crystal; space group; system; lab value; theory; result
PdGa2I4Br2Cl2; No. 12; -; -; r2SCAN+rVV10; "average QTAIM charge of Pd 0.22 e; average QTAIM charge of Ga 1.31 e; average QTAIM charge of I -0.16 e; average QTAIM charge of Br -0.51 e; average QTAIM charge of Cl -0.59 e"
Zr3Co3Si; No. 12; -; -; r²SCAN; "average QTAIM charge of Zr 1.41 e; average QTAIM charge of Co -1.14 e; average QTAIM charge of Si -0.83 e"
delta-FeAl3Si2; No. 60; -; -; r²SCAN; ρ × λ (worst axis) 38.4 ×10⁻¹⁶ Ω m²
Y3Ag3Ga8; Immm; -; -; r²SCAN; "L* 82; redness (a*) 0.00; b* (CIELAB color) 1; C*_ab 1"
CaPd3Ga5; No. 63; -; -; r²SCAN; "real part of the dielectric function at 633 nm -8.8; imaginary relative permittivity (2nk) at 633 nm 16"
cubic antiperovskite Ca3PN; -; -; -; r²SCAN; "∂E_g/∂p -25.0 meV/GPa; calculated band gap volume deformation potential 1.72 eV; calculated volume deformation potential of the minimum direct band gap 1.72 eV; bulk modulus of elasticity 68.7 GPa"
Mg6AgZn; No. 139; -; -; r²SCAN; "L* 95; redness (a*) 0.00; b* (CIELAB color) -1; C*_ab 1"
Zr5Sn; Cmmm; 119Sn Mössbauer spectrum; -; r²SCAN; "tin isomer shift referenced to SnO2 or CaSnO3 1.51 mm/s; Sn quadrupole splitting -0.19 mm/s; electric field gradient V_zz at Sn 2.23 ×10²¹ V/m²; tin electric field gradient (EFG) asymmetry parameter 0.25"
YbCrSb3; No. 57; -; -; r²SCAN; "Fermi-level DOS projected onto Yb 5d orbitals (per eV per Yb atom) 0.16; Fermi-level DOS projected onto Yb 4f orbitals (per eV per Yb atom) 0.63; Fermi-level DOS projected onto Cr 3d orbitals (per eV per Cr atom) 0.58; Fermi-level DOS projected onto Sb 5s orbitals (per eV per Sb atom) 0.026; Fermi-level DOS projected onto Sb 5p orbitals (per eV per Sb atom) 0.22"
Sr2CuCl6; No. 14; -; -; r2SCAN+rVV10; electron effective mass 18.00 m_e
Hf2TaRh; P4/mmm; -; -; r²SCAN; "ε_2 at 3 eV excluding the intraband (Drude) term 13; ε_2 at 5 eV excluding the intraband (Drude) term 11"
Ta4MnPt5; No. 123; -; -; r²SCAN; DOS(E_F) 0.35 per eV per atom
C5H5AgO4; No. 4; -; -; r2SCAN+rVV10; volume per atom 10 Å^3/atom
Hf2Ru5ZnB2; No. 127; -; -; r²SCAN; "L* 73; redness (a*) 1; b* (CIELAB color) -3; C*_ab 3"
ZrNb3B4; No. 25; -; -; r²SCAN; volume per atom 12 Å^3/atom
Cs4IrO4; No. 12; -; -; r²SCAN; "∂E_g/∂p -26.1 meV/GPa; calculated band gap volume deformation potential 0.65 eV; calculated volume deformation potential of the minimum direct band gap 0.40 eV; log-log slope of magnetic moment versus volume 0.06; bulk modulus of elasticity 24.8 GPa"
Bi2O2S; No. 139; -; -; r2SCAN shifted to the HSE06 gap; "calculated absorption onset energy minus bandgap 0.93 eV; direct-transition absorption onset at α = 10 × 10⁴ cm⁻¹ 2.68 eV; optical absorption coefficient for vertical transitions at a wavelength of 589 nm 0.00 per μm; ideal solar conversion efficiency of a 0.5 micron thick PV cell without phonon-assisted absorption 7.3 %"
IrF5; C2/c; -; -; r2SCAN+rVV10; K_0 28 GPa
VCr5Rh6; Immm; -; -; r²SCAN; calculated bandgap 0.0 eV
KTl2F8; No. 12; -; -; r2SCAN shifted to the HSE06 gap; "direct-transition absorption onset at α = 1 × 10⁴ cm⁻¹ 3.40 eV; calculated absorption onset energy minus bandgap 0.19 eV; direct-transition absorption onset at α = 10 × 10⁴ cm⁻¹ 3.80 eV; optical absorption coefficient for vertical transitions at a wavelength of 589 nm 0.00 per μm; ideal solar conversion efficiency of a 0.5 micron thick PV cell without phonon-assisted absorption 1.7 %"
FrYbS2; No. 166; -; -; r2SCAN+rVV10; "Fermi-level DOS projected onto Yb 5d orbitals (per eV per Yb atom) 0.005; Fermi-level DOS projected onto Yb 4f orbitals (per eV per Yb atom) 1.15; Fermi-level DOS projected onto S 3p orbitals (per eV per S atom) 0.16"
LaGaTe2; No. 166; -; -; r2SCAN with spin–orbit coupling; "hole-band spin splitting 0.00 meV; VB spin-splitting coefficient α 0.00 eV Å; conduction-band spin splitting 0.00 meV; SOC-induced spin-splitting parameter α (conduction band) 0.00 eV Å"
Ca5SnSe6; C2/m; -; -; HSE; calculated bandgap 2.5 eV
CsAcMgTe3; No. 11; -; -; r2SCAN+rVV10; "electric field gradient V_zz at Cs -2.48 ×10²¹ V/m²; cesium electric field gradient (EFG) asymmetry parameter 0.47; Cs quadrupolar coupling magnitude 0.206 MHz; highest nuclear quadrupole resonance frequency of cesium 0.043 MHz; electric field gradient V_zz at Mg -0.74 ×10²¹ V/m²; magnesium electric field gradient (EFG) asymmetry parameter 0.63"
hexagonal Tb2O3; -; -; "Tb2O3 (C-type cubic bixbyite, Ia-3): bulk modulus = 148 GPa (powder, 300 K, high-pressure XRD); Tb2O3 (cubic, Ia-3): density = 7.81 g/cm³"; r²SCAN; "shear modulus 53.8 GPa; Young's modulus 145 GPa; Poisson's coefficient ν 0.34; ρ 8.85 g/cm3; bulk modulus of elasticity 149 GPa; universal anisotropy index A^U 4.5"
C13H22O5; No. 2; -; -; r2SCAN+rVV10; "minimum hydrogen–oxygen bond distance d_min 0.98 Å; minimum carbon–hydrogen bond distance d_min 1.09 Å; minimum carbon–oxygen bond distance d_min 1.21 Å"
Pt5Cu; No. 12; -; -; r²SCAN; K_0 253 GPa
TmFe2Ge2; No. 139; -; -; r²SCAN; "reflectance (λ = 450 nm) 41 %; reflectance (λ = 550 nm) 47 %; reflectance (λ = 633 nm) 52 %; reflectance (λ = 650 nm) 53 %"
BaIn3Sn2; C2/m; -; -; r²SCAN; electronic density of states N(E_F) with SO coupling 0.34 per eV per atom
CoTi3V2(PO4)6; No. 1; -; -; r2SCAN+U shifted to the HSE06 gap; "calculated absorption onset energy minus bandgap 0.15 eV; direct-transition absorption onset at α = 10 × 10⁴ cm⁻¹ 1.92 eV; optical absorption coefficient for vertical transitions at a wavelength of 589 nm 4.4 per μm; ideal solar conversion efficiency of a 0.5 micron thick PV cell without phonon-assisted absorption 22.8 %"
U2Np3TaN6; No. 12; -; -; r²SCAN; electronic density of states N(E_F) with SO coupling 0.76 per eV per atom
CsRbS2; Pnma; -; -; r2SCAN+rVV10; formation energy from the elements -1.1 eV/atom